Computed values

ZnMgSrSi2 (I-4m2) by DFT-PBEsol → average volume per atom 20.2 Å^3/atom
Al3Ni2La (P6/mmm) by DFT-PBEsol → average volume per atom 16.5 Å^3/atom; vs observed: Al3Ni2La (Cmcm): volume = 17.06 Å³/atom (diffraction)
SnS2 (Fd-3m), +5.4% shear strain between [001] and [110] by DFT-r2SCAN → calculated bandgap energy 1.32 eV; vs observed: unstrained SnS2 (P-3m1): band gap = 2.31 eV
W2MoN6 (C222), pressure: 1 GPa by DFT-r2SCAN → lowest zone-center optical phonon frequency (negative if imaginary) -32.61 cm⁻¹
HfTi2ZrO8 (Cmmm) by PBEsol0 → calculated bandgap energy 4.45 eV
MoV2TaSe6 (R3), pressure: 5 GPa by DFT-HSE06 (remark: doubtful) → calculated bandgap energy 0.51 eV
SbOCl (P4/nmm) by BLYP+D3 → average volume per atom 19.4 Å^3/atom; vs observed: SbOCl (P21/c): volume = 22.66 Å³/atom (diffraction)
Nb3CN2 (I4/mmm) by DFT-r2SCAN → density of states within about 0.2 eV of the Fermi energy 0.462 states/eV per atom
CsGeSbBr6 (P312) by DFT (LDA) → second-order elastic constant C33 7.14 GPa, second-order elastic constant C44 7.47 GPa, Poisson's ratio (Hill) 0.367, isotropic aggregate V_P 1.771 km/s, polycrystalline shear wave velocity 0.811 km/s, Debye temperature Θ_D from the average sound velocity 81.19 K
AuBaSi3 (I4mm) by MACE-MPA-0 (machine-learned potential) → Hill-averaged shear modulus G_H 36.32 GPa, isotropic Young's modulus in the Voigt–Reuss–Hill (VRH) scheme 93.37 GPa, second-order elastic constant C11 110.7 GPa, second-order elastic constant C12 52.21 GPa, second-order elastic constant C13 48.47 GPa, second-order elastic constant C33 135.0 GPa
GePb3C3Sn (Amm2) by PET-OMat-S (machine-learned potential) → average volume per atom 21.7 Å^3/atom
Ga2Tl2Se3Te (R3m) by r²SCAN+D4 (remark: doubtful: it includes the strain energy of another functional's geometry) → formation energy from the elements -0.37 eV atom⁻¹
Zn2Fe (Cmcm) by DFT-r2SCAN → average volume per atom 13.1 Å^3/atom
2H-CuAlO2 (P63/mmc), -3.6% biaxial strain in the (11-20) plane by DFT-HSE06 → calculated bandgap energy 3.63 eV
Al6PdGe2 (P-62m) by DFT-HSE06 (remark: doubtful: it includes the strain energy of another functional's geometry) → formation energy from the elements -0.21 eV atom⁻¹
CH5NO2 (Pc), pressure: 4 GPa by r²SCAN+D3(BJ) → average volume per atom 7.2 Å^3/atom
SrMo2Si2C (P4/mmm), +1.2% shear strain between [100] and [001] by DFT-HSE06 (remark: without LO-TO splitting) → highest-frequency Γ mode without LO–TO splitting 547 cm⁻¹
MgAlIn2 (I-4m2) by TM → formation energy from the elements 0.03 eV atom⁻¹
Ga2V6C (Immm) by DFT-PBEsol → average volume per atom 12.5 Å^3/atom
ZnGeN2 (R-3m) by DFT-r2SCAN (remark: without LO-TO splitting) → highest-frequency Γ mode without LO–TO splitting 658 cm⁻¹; vs observed: ZnGeN2 (Pna21): highest zone-centre phonon = 785.9 cm⁻¹ (single crystal, polarized micro-Raman)
Na2B2ZrO6 (R-3m) by DFT-r2SCAN → CBM effective mass 0.80 m₀
FeRuTiGe (F-43m) by DFT-r2SCAN → formation energy from the elements -0.50 eV atom⁻¹
NbVC (R3m) by DFT-PBEsol → lowest zone-center optical phonon frequency (negative if imaginary) 224.9 cm⁻¹
TiVCN (I4_1md) by SevenNet-l3i5 (machine-learned potential) → formation energy from the elements -1.05 eV atom⁻¹